Simulation summary

Crystal & Symmetry & Theory & Cell volume per atom [Å³ per atom] & observed \\
\hline
trigonal Hg₃PF₆ & P3̄1m & DFT-r2SCAN & 16.1 & - \\
Na3YBi2Se6 & C2/m & r²SCAN+rVV10 & 26.0 & - \\
Cu3Cr2O8 & P-1 & r²SCAN+U & 11.8 & - \\
Y12InAl7 & I4/mcm & DFT-r2SCAN & 26.8 & - \\
G-phase Nb₆Co₁₆Si₇ & - & DFT-r2SCAN & 12.0 & - \\
WCr3Ir4 & I4/mmm & DFT-r2SCAN & 14.0 & - \\
C6H4B2Cl6N2Se & C2/c & r²SCAN+rVV10 & 15.7 & volume 16.10 Å³/atom (296 K, diffraction) \\
cubic Y₆Al₂CO & Fm3̄m & DFT-r2SCAN & 22.1 & - \\
K5OCl & C2/c & r²SCAN+rVV10 & 38.5 & - \\
cubic Cs₂CuScBr₆ & Fm3̄m & r²SCAN+rVV10 & 30.1 & - \\
monoclinic K₂CuTe₂ & C2/m & r²SCAN+rVV10 & 32.9 & - \\
Ta2Nb5Au & I4/mmm & DFT-r2SCAN & 17.8 & - \\
orthorhombic ReO₂ & - & DFT-r2SCAN & 10.4 & volume 10.41 Å³/atom (diffraction) \\
CdAlBO4 & I-4 & DFT-r2SCAN & 11.3 & - \\
ScFeGe3 & Pbcm & DFT-r2SCAN & 16.8 & - \\
Gd4Au2O9 & Pbcn & DFT-r2SCAN & 13.8 & volume 14.50 Å³/atom (diffraction) \\
CaC2-type BaC₂ & - & DFT-r2SCAN & 23.1 & - \\
TaPdZn2 & P4/mmm & DFT-r2SCAN & 14.8 & - \\
CdMnBr4 & P2/m & r²SCAN+U+rVV10 & 27.8 & - \\
orthorhombic PdPtS₂ & Pmna & DFT-r2SCAN & 18.8 & - \\
monoclinic SrBiCuTe₃ & P2₁/m & r²SCAN+rVV10 & 31.5 & - \\
monoclinic BiCu₂RuO₆ & C2/c & DFT-r2SCAN & 12.7 & - \\
CaFeN3 & Pmma & DFT-r2SCAN & 13.8 & - \\
orthorhombic K₂RuO₃(OH)₂ & P2₁2₁2₁ & DFT-r2SCAN & 14.0 & volume 14.28 Å³/atom (diffraction) \\
LaMgRh2 & P4/mmm & DFT-r2SCAN & 18.7 & - \\
hexagonal CaRh₃Si₂ & P6/mmm & DFT-r2SCAN & 16.1 & - \\
orthorhombic Nb₃Mo₂Ru & Cmmm & DFT-r2SCAN & 16.4 & - \\
orthorhombic RbAuPuTe₃ & Cmcm & r²SCAN+rVV10 & 33.1 & - \\
tetragonal ScPd₉In₂ & P4/mmm & DFT-r2SCAN & 15.9 & - \\
orthorhombic LaPdCu₂Ga₂ & Cmmm & DFT-r2SCAN & 17.3 & - \\
rhombohedral Ni₃Fe₂Sb(PO₄)₆ & R3 & r²SCAN+U & 11.9 & - \\
monoclinic Ag₄CuCl₈ & C2/m & r²SCAN+U+rVV10 & 22.5 & - \\